FeAs2 (space group Pnnm) by DFT (PBEsol) => volume 14.8 Å³/atom [observed: volume = 15.24 Å³/atom (diffraction)]
Ga5AlP6 (space group Cm) by DFT (PBE) => a 20.22 Å, b-axis lattice constant 3.894 Å, c-axis lattice parameter 6.741 Å, D_calc 3.726 g/cc, avg. NN distance r_NN 2.382 Å, lattice parameter β (conventional cell) 109.5 degrees
In₃V₃N₈ (space group Pm), (001) plane strained biaxially by +2.4% by DFT (PBE) => maximum first-shell bond length around nitrogen 2.321 Å, out-of-plane strain ε_⊥ for the (001) orientation -2.929 %
Hf₂SSe₂Te (space group P3m1), (0001) plane strained biaxially by +2.4% by PBE+D3(BJ) => out-of-plane strain ε_⊥ for the (0001) orientation -1.232 %
Pb₆O (space group P3̄1c), (0001)-plane biaxial strain: -3%, cell clamped out of plane by DFT (PBEsol) (remark: doubtful) => strain energy 19.17 meV per atom
Sb₂Se₂Te, 2D form, in-plane ε_xx = ε_yy = -1.5% by MACE-MPA-0 (machine-learned potential) (remark: without LO-TO splitting) => maximum zone-center phonon frequency (no LO-TO splitting) 201 1/cm
Y₂GeSiO₇ (space group Cm), ε_[001] = -1%, uniaxial by SevenNet-l3i5+D3(BJ) (machine-learned potential) => strain energy 0.431 meV per atom, uniaxial tensile stress (negative in compression) -1.019 GPa
ZrSi₅C₆ (space group P3m1) by SevenNet-0 (machine-learned potential) (remark: doubtful: the cell is unstable against strain in DFT) => second-order elastic constant C44 43.85 GPa, Poisson's ratio from the Hill-averaged bulk and shear moduli 0.329, longitudinal sound velocity v_l (polycrystalline) 9.127 km s⁻¹, transverse sound velocity v_t of the polycrystalline aggregate 4.606 km s⁻¹, Debye characteristic temperature from elastic data 683.7 K
SnCdO₂ (space group Cm) by rev-vdW-DF2 => D_calc 6.995 g/cc, avg. NN distance r_NN 2.245 Å, a 4.749 Å, b-axis lattice constant 4.635 Å, c-axis lattice parameter 11.37 Å, lattice parameter β (conventional cell) 93.44 degrees
Co₂NiSn₂S₂ (space group C2/m), ε_[001] = +2%, uniaxial by DFT (PBEsol) => average DOS within approximately ±0.2 eV of the Fermi level 0.766 states/eV per atom, strain energy 2.629 meV per atom, uniaxial tensile stress (negative in compression) 2.759 GPa
AuAg3In2 (space group P-6m2), at 8 GPa by DFT (PBEsol) => a 4.633 Å, c-axis lattice parameter 5.597 Å, D_calc 11.97 g/cc, avg. NN distance r_NN 2.707 Å, minimum first-shell distance around In 2.675 Å, maximum first-shell bond length around indium 3.025 Å
ilmenite-type MgGeO3 (space group R-3), +1.5% uniaxial strain along [11-20] by DFT-LDA (remark: doubtful) => m_h* (harmonic average over directions) 1.971 m₀
TaSnO4 (space group Cmmm), at 3 GPa by AM05 => average DOS within approximately ±0.2 eV of the Fermi level 0.282 states/eV per atom
TaMoS₃Se (space group P3m1), (0001) plane strained biaxially by +2% by DFT-LDA => average DOS within approximately ±0.2 eV of the Fermi level 0.434 states/eV per atom
LiScCu2O4 (space group P4/mmm) by PET-OMat-S (machine-learned potential) => volume 10.4 Å³/atom
dolomite-type SrB₂SnO₆ by DFT (PBE) => minimum optical phonon frequency ω_min at the Γ point (imaginary modes negative) 115.0 1/cm, one-third of the trace of the high-frequency dielectric tensor 3.207, directionally averaged long-wavelength refractive index 1.791, birefringence (n_e − n_o) -0.150